Computed values

- YAlS3 [C2/c]: r2SCAN+rVV10 net magnetization 0.00 μ_B/atom
- W2B [I4/m], interstitial H: r2SCAN meta-GGA binding energy of a single interstitial H atom -0.73 eV, volume occupied by a single inserted H atom 2.5 Å³, H-induced change in net cell magnetic moment (one atom added) 0.00 Bohr magnetons
- LiEr3Ir2 [P-3m1]: r2SCAN meta-GGA volume per atom 19.7 Å³ per atom
- Na2AgMoCl6 [P-31c]: r2SCAN+rVV10 calculated density 3.20 g/cc, signed distance to the hull of all other phases (positive above) 19 meV/atom, atomisation energy per atom 3.41 eV atom⁻¹
- Y4CuAu3Si4 [P63/mmc]: r2SCAN meta-GGA modulus of rigidity (G) 53 GPa, elastic modulus (E) 136 GPa
- LiLa4Au2As8 [P1]: r2SCAN meta-GGA net magnetization 0.00 μ_B/atom
- strontium tetraborate [Pmn21]: r2SCAN meta-GGA calculated density 4.01 g/cc, signed distance to the hull of all other phases (positive above) -24 meV/atom, atomisation energy per atom 6.69 eV atom⁻¹; vs expt.: density = 4.01 g/cm³ (orthorhombic, single crystal)
- hexagonal gallium(II) sulfide(0001) surface: r2SCAN meta-GGA surface energy γ 0.03 J/m^2
- Ba4IrPb12 [Im-3m]: r2SCAN meta-GGA calculated density 9.89 g/cc, signed distance to the hull of all other phases (positive above) 63 meV/atom, atomisation energy per atom 3.29 eV atom⁻¹, DOS at the Fermi level 0.51 per eV per atom
- germanium selenide(100) surface [Pca21]: r2SCAN+D4 ionization energy 4.99 eV; vs expt.: GeSe (orthorhombic layered, Pnma): ionisation energy = 5.12 eV ((100) face, UPS)
- LiPaO3 [Cmcm]: r2SCAN+rVV10 volume per atom 11.3 Å³ per atom
- antifluorite dimagnesium carbide: r2SCAN meta-GGA net magnetization 0.00 μ_B/atom